DFT results

Crystal & Symmetry & System & Method & Result & measured \\
\hline
Cs2HgO2 & I4/mmm & +2% biaxial strain in the (001) plane, other dimensions held & PBE0@PBE & calculated band gap Eg 4.3 eV & - \\
KLaSn2O6 & P4/mmm & +1% uniaxial strain along [001] & DFT (PBEsol) & calculated band gap Eg 1.3 eV & - \\
LaYTa2O8 & P2 & +0.8% uniaxial strain along [001] & SevenNet-l3i5+D3(BJ) (machine-learned potential) & volume 13 Å³ per atom & - \\
aluminium nitride (AlN) & - & +1% uniaxial strain along [11-20] & DFT (PBE) & volume 11 Å³ per atom & unstrained AlN (P63mc): volume = 10.43 Å³/atom (diffraction) \\
MnGa4 & Im-3m & - & DFT (PBE) & largest on-site spin moment 1.071 μ_B & ordered moment = 0.8 μB (cubic PtHg4 type, for Mn, 1.5 K, neutron powder diffraction) \\
PtNiGeSi & Pm & - & DFT (PBEsol) & lattice parameter a 5.423 Å; length of lattice vector b 3.494 Å; c-axis lattice parameter 5.913 Å; calculated density 10.51 g/cm^3; mean nearest-neighbour (NN) spacing 2.354 Å; β angle of the conventional unit cell 90.12 ° & - \\
Nb3AsP2 & C2 & - & PET-OMAD-S (machine-learned potential) & lowest optical phonon frequency at Γ (imaginary shown as negative) 117.4 1/cm & - \\
Ba2YCu3O8 & P4/mmm & +2% biaxial strain in the (001) plane, other dimensions held & DFT (PBEsol) & average DOS within approximately ±0.4 eV of the Fermi level 0.559 states/eV per atom; E_strained − E_unstrained 10.63 meV atom⁻¹; average in-plane normal stress (+ tensile, − compressive) 7.073 GPa & - \\
Ba2IrO4 & I4/mmm & - & MACE-MPA-0 (machine-learned potential) & lowest optical phonon frequency at Γ (imaginary shown as negative) 80.09 1/cm & - \\
Ti3CN2 & C2/m & - & BLYP & average DOS within approximately ±0.4 eV of the Fermi level 0.363 states/eV per atom & - \\
Sr2ZrSnO6 & C2/m & +1.5% biaxial strain in the (001) plane & HSE06@PBE & calculated band gap Eg 5.4 eV & - \\
Ti2Ga & P6_3/mmc & at 2.5 GPa & DFT (PBEsol) & average DOS within approximately ±0.2 eV of the Fermi level 1.130 states/eV per atom & - \\